{"formula": "Pb₂MnTeO₆", "sg": "Fm3̄m, cubic", "xc": "HSE06 hybrid DFT", "remark": "not the ground state", "cell volume per atom [Å³ per atom]": 13.3}
{"formula": "Al₃BAs₂P₂", "sg": "Fmm2, orthorhombic", "xc": "HISS", "hole effective mass (harmonic mean over directions) [m₀]": 0.299, "shear modulus (VRH average) [GPa]": 65.20, "isotropic Young's modulus in the Voigt–Reuss–Hill (VRH) scheme [GPa]": 161.3, "highest zone-center phonon frequency of the computed cell [cm-1]": 650.4, "energy of mixing ΔE_mix (reference states: B₂AsP and Al₂AsP, both in space group P4̄m2) [meV atom⁻¹]": 120.7, "polycrystalline Poisson's ratio ν (Hill average)": 0.237}
{"formula": "Cu₂Ga₂Se₂TeS", "sg": "C2, monoclinic", "xc": "DFT-LDA", "hole effective mass (harmonic mean over directions) [m₀]": 0.154, "energy of mixing ΔE_mix (reference states: CuGaSeTe and CuGaSeS, both in space group I212121) [meV atom⁻¹]": 1.584, "shear modulus (VRH average) [GPa]": 33.55, "isotropic Young's modulus in the Voigt–Reuss–Hill (VRH) scheme [GPa]": 87.63, "highest zone-center phonon frequency of the computed cell [cm-1]": 329.3, "polycrystalline Poisson's ratio ν (Hill average)": 0.306}
{"formula": "GdSnO", "sg": "C2/m, monoclinic", "xc": "DFT (PBEsol)", "calculated electronic band gap [eV]": 0.00}
{"formula": "MoN₂F₄", "sg": "P1̄, triclinic", "case": "P = 2 GPa", "xc": "N12-SX", "calculated electronic band gap [eV]": 2.02}
{"formula": "HfTiGe", "sg": "I4/mmm, tetragonal", "xc": "HSE12s", "lowest zone-center optical phonon frequency (negative if imaginary) [cm-1]": 95.34}
{"formula": "Se2S", "sg": "C2", "xc": "HSE06+D3", "calculated electronic band gap [eV]": 2.48}
{"formula": "Mg₃Zn₃S₂Se₄", "sg": "Cm, monoclinic", "case": "uniaxial [010] strain of +2%, laterally clamped", "xc": "HSE06 hybrid DFT", "mean nearest-neighbour distance [angstrom]": 2.445, "d_min(Se–first shell) [angstrom]": 2.464, "first-shell Se bond distance (max.) [angstrom]": 2.607}
{"formula": "Ag2Zn2In2Se3S3", "sg": "P1", "xc": "r2SCAN meta-GGA", "remark": "doubtful", "hole effective mass (harmonic mean over directions) [m₀]": 0.989}
{"formula": "Ag₃Sb", "sg": "Pmmn, orthorhombic", "case": "ε_biax = +0.75% in the (010) plane", "xc": "HISS+SOC", "cell volume per atom [Å³ per atom]": 19.7, "lab value": "unstrained Ag3Sb (Pmmn): volume = 19.03 Å³/atom (diffraction)"}
{"formula": "Rh₂In₂Sn", "sg": "P3̄m1, trigonal", "case": "ε_biax = -1.5% in the (0001) plane", "xc": "DFT (PBEsol)", "remark": "without LO-TO splitting", "highest optical phonon frequency at Γ [cm-1]": 215}
{"formula": "beta-nickel(II) sulfide", "xc": "LAK", "density of states within about 0.2 eV of the Fermi energy [states/eV per atom]": 0.428}